{"compound": "Sc2ZrTi3Mn2P4", "space_group": "Cm", "method": "r2SCAN", "remark": "doubtful", "V/N [Å³ per atom]": 15.8}
{"compound": "β1-K2ThF6", "system": "neutral missing K atom, pure-element reservoirs, 27-atom supercell", "method": "r2SCAN+D4", "remark": "doubtful: it includes the strain energy of another functional's geometry", "E_f [eV]": 7.47}
{"compound": "BaW4O12", "space_group": "Im-3m", "system": "P atom occupying an O lattice site, sublattice concentration 1/24", "method": "PBEsol", "average DOS within approximately ±0.4 eV of the Fermi level [states/eV per atom]": 0.194}
{"compound": "VMo (110) surface", "space_group": "Pm-3m", "system": "12.9 Å thick film", "method": "HISS+SOC", "remark": "doubtful: it includes the strain energy of another functional's geometry", "γ_surf [J m-2]": 3.21}
{"compound": "Y4PdAg2Ga (10-10) surface", "space_group": "R-3m", "system": "4.3 Å thick film", "method": "HSE06", "average DOS within approximately ±0.2 eV of the Fermi level [states/eV per atom]": 0.803}
{"compound": "Fe5Ir (010) surface", "space_group": "Cmmm", "system": "4.3 Å thick film", "method": "r2SCAN", "average DOS within approximately ±0.2 eV of the Fermi level [states/eV per atom]": 0.964, "spin polarization near E_F [%]": -77.05, "maximum local spin moment [μB]": 3.301}
{"compound": "Pd2Si", "space_group": "P31m", "system": "Ga atom occupying a Si lattice site (site 2 of 2), sublattice concentration 1/9", "method": "optB86b-vdW", "average DOS within approximately ±0.4 eV of the Fermi level [states/eV per atom]": 0.260}
{"compound": "perovskite GdMnO3 (001) surface", "system": "10.6 Å thick film", "method": "HSE12", "remark": "not the ground state", "theoretical energy band gap [eV]": 1.49, "expt.": "bulk GdMnO3 (Pnma): band gap = 1.2 eV (UV-visible absorption)"}
{"compound": "Ca2CoNiN2", "space_group": "Pmmm", "system": "Os atom occupying a Co lattice site, sublattice concentration 1/4", "method": "r2SCAN", "remark": "doubtful: the cells may be in different spin or electronic states, so their differences needn't come from the stated change", "a-axis lattice constant [Å]": 3.630, "cell length b [Å]": 3.524, "c-axis length [Å]": 7.045, "average distance from the dopant site to its 2 nearest neighbors [Å]": 1.852, "ΔV/V (per-atom volumes) [%]": 3.429}
{"compound": "Zr2AuAl2 (100) surface", "space_group": "P4/mbm", "system": "13.1 Å thick film", "method": "HSE06", "work function [eV]": 3.81}
{"compound": "Sr2UCoO6", "space_group": "Fm-3m", "method": "PBEsol", "bulk elastic modulus [GPa]": 139}
{"compound": "MnNi2", "space_group": "I4_1/amd", "method": "MACE-MPA-0 (machine-learned potential)", "Voigt–Reuss–Hill shear modulus [GPa]": 86.77, "Young's modulus (Voigt–Reuss–Hill average) [GPa]": 220.6, "elastic constant C11 [GPa]": 250.2, "elastic constant C12 [GPa]": 142.2, "elastic constant C13 [GPa]": 118.2, "elastic constant C33 [GPa]": 202.3}
{"compound": "MgPb4Se5", "space_group": "C2/m", "method": "r2SCAN", "V/N [Å³ per atom]": 27.8}
{"compound": "K7TaAs4", "space_group": "Pmn2_1", "system": "neutral missing As atom (6-fold site), pure-element reservoirs, 24-atom supercell", "method": "HSE06", "E_f [eV]": 3.43}
{"compound": "MgPt3", "space_group": "Cmmm", "method": "HISS", "average DOS within approximately ±0.4 eV of the Fermi level [states/eV per atom]": 0.490, "Voigt–Reuss–Hill shear modulus [GPa]": 79.14, "Young's modulus (Voigt–Reuss–Hill average) [GPa]": 211.1, "polycrystalline Poisson's ratio ν (Hill average)": 0.334}
{"compound": "LaGa3", "space_group": "C2/m", "method": "HSEsol", "theoretical energy band gap [eV]": 0.00}